Computed values

At the PBE+D3(BJ) level, orthorhombic silver(II) fluoride shows a density of electronic states g(E) within roughly 0.4 eV on either side of the Fermi level of 0.548 states/eV per atom. According to HSE06@PBE, the (11-20) surface of Ga2CS in R3m (8.8 Å film) has a valence band maximum below the vacuum level of 5.5 eV. According to r2SCANh, hexagonal W3MoS8 in P-6m2, No. 187 has a theoretical largest spacing between adjacent energy levels near the Fermi level of 1.299 eV and a theoretical energy gap between occupied and unoccupied states of 1.299 eV. In the lab, Mo0.25W0.75S2 (alloy, P63/mmc) shows an optical gap of 1.9 eV (1 layer, reflectance contrast at room temperature). At the DFT (PBE) level, a tetragonal Ga3P2As(100) slab in I-4m2, No. 119 (thickness t = 3.9 Å) shows a valence band maximum below the vacuum level of 5.2 eV. According to DFT (PBE), substitutional Ga on the Ge site in tetragonal CeCu2Ge2 in I4/mmm, No. 139 (1 out of 10) (remark: doubtful) has a density of electronic states g(E) within roughly 0.4 eV on either side of the Fermi level of 1.218 states/eV per atom and a near-EF spin polarization of 53.68 %. According to r2SCAN meta-GGA, Y4In3Cu in Im-3m has a density of electronic states g(E) within roughly 0.4 eV on either side of the Fermi level of 0.630 states/eV per atom, an isotropic shear modulus μ (Hill approximation) of 32.05 GPa, a VRH-averaged elastic modulus E of 82.69 GPa, an energy of mixing ΔE_mix (reference states: YCu and YIn, both in space group Pm-3m) of 28.52 meV per atom, a Poisson's ratio νH in the Hill approximation of 0.290 and a polycrystalline P-wave velocity of 4.167 km s⁻¹. At the DFT (PBE) level, rhombohedral Ti2CN in R-3m, No. 166 shows a density of electronic states g(E) within roughly 0.4 eV on either side of the Fermi level of 0.302 states/eV per atom. At the DFT-LDA level, monoclinic RuCoAl2 in P21, No. 4 shows a closest atom–atom distance of 2.345 angstrom. At the DFT (PBE) level, the (10-10) surface of MoN in P63/mmc (7.4 Å film) shows a density of electronic states g(E) within roughly 0.2 eV on either side of the Fermi level of 0.620 states/eV per atom. According to DFT-LDA, a trigonal CdZnSe2(11-20) slab in P3m1, No. 156 (thickness t = 8.3 Å) has a surface energy per unit area of 0.4 J/m². According to DFT (PBEsol), Zr3TaC4 in Pm-3m (remark: doubtful) has an energy of mixing ΔE_mix (reference states: TaC and ZrC, both in space group Fm-3m) of -15.08 meV per atom. According to MACE-MPA-0 (machine-learned potential), orthorhombic MgSc3 in Imm2, No. 44 has a heat of formation of 0.0 eV atom⁻¹. According to DFT (PBEsol), substitutional As on the P site in tetragonal Ga2SbP in P-4m2, No. 115 (1 out of 8) has a ΔE_sub of 0.0 eV. At the DFT (PBEsol) level, monoclinic CSi4 in C2/m, No. 12 shows a density of electronic states g(E) within roughly 0.4 eV on either side of the Fermi level of 0.126 states/eV per atom. At the DFT (PBEsol) level, an orthorhombic chromium tantalate(010) slab in Cmmm, No. 65 (thickness t = 9.8 Å) shows a mean NN distance of 1.937 angstrom, an extent of the slab's atomic coordinates along the surface normal of 9.061 angstrom and a closest atom–atom distance of 1.892 angstrom. At the AM05 level, a neutral As monovacancy (next to 1 Al and 3 B) in trigonal BAl3P2As2 in P3m1, No. 156 (32-atom cell, μi = μi(pure element)) (remark: doubtful: it includes the strain energy of another functional's geometry) shows a formation energy of 2.2 eV.